Computed values

A two-dimensional structure of BiSbTe$_3$ was studied in DFT-PBE, where its computed smallest direct gap equals 1.048 eV.
InGaSeTe (space group R3m) (biaxial ε$_∥$ = +1.2%, (0001) plane) was studied in PBE+D3(BJ), where its strain normal to the (0001) plane equals -0.865 %.
Within DFT-PBE, vacancy-ordered double perovskite Rb2SnBr6 (space group Fm-3m) (on the lattice of Rb2SnCl6) is found to have a birefringence (extraordinary less ordinary index) of 0.000.
Within PET-OMat-S (machine-learned potential), Al$_5$PAs$_4$ (space group R3m) is found to have a shear modulus (Hill average) of 40.98 GPa, a Young's modulus (Hill average) of 102.9 GPa, an elastic constant C11 of 131.8 GPa, an elastic constant C12 of 43.26 GPa, an elastic constant C13 of 34.58 GPa and an elastic constant C33 of 141.6 GPa.
Within DFT-PBE, YBiCr$_2$O$_6$ (space group R3) (biaxial ε$_∥$ = +2.4%, (0001) plane) is found to have a volume of 12.9 Å³/atom.
In$_4$GaAlAs$_6$ (space group Cm) (under an applied pressure of 4 GPa) was studied in DFT-r2SCAN, where its lattice constant a equals 18.07 Å, its lattice constant b equals 4.133 Å, its lattice constant c equals 8.265 Å, its density equals 5.557 g/cm³, its mean distance to the nearest neighbour equals 2.509 Å and its shortest distance from In to its first shell of neighbours equals 2.575 Å.
CuCd3 (space group Pm-3m) was studied in DFT-r2SCAN, where its density of states within about 0.2 eV of the Fermi level equals 0.297 states/eV per atom, its mean Fermi velocity equals 12.52 10⁵ m/s, its shear modulus (Hill average) equals 15.75 GPa, its Young's modulus (Hill average) equals 44.18 GPa, its elastic constant C11 equals 94.56 GPa and its elastic constant C12 equals 66.03 GPa.
beta-tin Si (space group I41/amd) (+2.4% uniaxial strain along [110]) was studied in GFN1-xTB (tight binding), where its density of states within about 0.2 eV of the Fermi level equals 0.537 states/eV per atom, its mean Fermi velocity equals 8.132 10⁵ m/s, its energy relative to the unstrained cell equals 5.701 meV/atom and its uniaxial stress, positive in tension equals 4.599 GPa.
Within DFT (LDA), V$_2$WGe$_6$ (space group C222) is found to have an energy of formation of -0.18 eV/atom.
copper indium telluride (CuInTe$_2$) (space group C2/m) was studied in LDA (VWN), where its density of states within about 0.2 eV of the Fermi level equals 0.666 states/eV per atom and its mean Fermi velocity equals 5.873 10⁵ m/s.
Within PBE+U, K$_3$Co$_2$NiF$_9$ (space group R-3m) is found to have a volume of 15.1 Å³/atom.
Within DFT-PBEsol, BaPbZr$_2$O$_6$ (space group Amm2) is found to have a computed band gap of 3.43 eV.
SrCaSn2O6 (space group Pmma) (Pmma order with 67% unlike pairs) was studied in MACE-MPA-0 (machine-learned potential), where its energy of formation equals -2.37 eV/atom.
Co2NiAl (space group P-6m2) was studied in DFT-PBE, where its energy of formation equals -0.06 eV/atom.
Within DFT-PBE, příbramite (copper antimony diselenide) (biaxial ε$_∥$ = +1.5%, (001) plane) is found to have a computed band gap of 0.47 eV. In experiments on unstrained CuSbSe2 (Pnma), the band gap is 1.09 eV.
Within r2SCAN+D3(BJ), TaMo$_3$S$_8$ (space group Imm2) is found to have a lattice constant a of 3.214 Å, a lattice constant b of 24.39 Å, a lattice constant c of 5.569 Å, a density of 5.517 g/cm³, a mean distance to the nearest neighbour of 2.411 Å and a shortest distance from Mo to its first shell of neighbours of 2.409 Å.
TaAg$_3$ (space group Pm-3m) was studied in DFT-r2SCAN, where its computed band gap equals 0.00 eV.
Within DFT-PBE, TiPtSiGe (space group Pmc2$_1$) (biaxial ε$_∥$ = +1.5%, (001) plane) is found to have a volume of 16.5 Å³/atom.
Within DFT-r2SCAN, magnesium hafnate (MgHfO$_3$) (space group R3m) is found to have a lowest optical phonon at the zone centre (negative if imaginary) of -71.25 cm⁻¹.
InMnO$_3$ (space group P6$_3$/mmc) (biaxial ε$_∥$ = -2.4%, (0001) plane) was studied in DFT-HSE06 (remark: not the ground state), where its net moment equals 0.80 μB/atom.
Ge2Bi2Te5 (space group Cm) (+1.6% biaxial strain in the (001) plane) was studied in DFT-PBEsol, where its computed smallest direct gap equals 0.325 eV.
Within PET-OMat-S+D3(BJ) (machine-learned potential), rocksalt sodium fluoride is found to have a volume of 12.3 Å³/atom. Measurements on NaF (Fm-3m) find a volume of 12.44 Å³/atom (303 K, diffraction).
Na$_2$Mn$_2$PAs (space group P4mm) (collinear AFM, moments changing sign from one (100) plane to the next) was studied in revPBE, where its largest spin moment on one atom equals 3.122 μB.
Within DFT-PBEsol, HfNbO4 (space group No. 115) (uniaxial strain ∥ [100]: -1.5%) is found to have a volume of 10.5 Å³/atom.
Within GFN1-xTB (tight binding), Ga$_2$PAs (space group Pmn2$_1$) (biaxial ε$_∥$ = +1%, (001) plane) is found to have an energy relative to the unstrained cell of 1.270 meV/atom and a mean in-plane stress, positive in tension of 0.885 GPa.
Within DFT-HSE06, a two-dimensional structure of SnGeSb$_4$Te$_8$ (uniaxial strain of -0.8% in the sheet plane, transverse to the shortest primitive vector) (remark: doubtful) is found to have an ionization energy of 5.30 eV.
Within DFT-PBE, CaIrO3 (space group Cmcm) (remark: doubtful) is found to have a net moment of 0.10 μB/atom. When it is measured, the saturation moment per atom is 0.008 μB (polycrystal, 5 K, SQUID magnetometry).
Within SevenNet-0 (machine-learned potential), Sr$_3$ZnHF$_7$ (space group Amm2) is found to have an energy of formation of -3.04 eV/atom.
Within DFT-PBE, Sn$_6$GeSi$_9$ (space group R3m) is found to have an energy of formation of 0.15 eV/atom.
Within DFT-PBE, InAlP$_2$ (space group F-43m) is found to have a mean electron mass of 0.29 m_e.
Within DFT-PBEsol, ZnCoF4 (space group Cmmm) is found to have an energy of formation of -1.94 eV/atom.
InGa$_2$PSb$_2$ (space group I-4m2) was studied in DFT-r2SCAN (remark: doubtful: it includes the strain energy of another functional's geometry), where its energy of formation equals -0.22 eV/atom.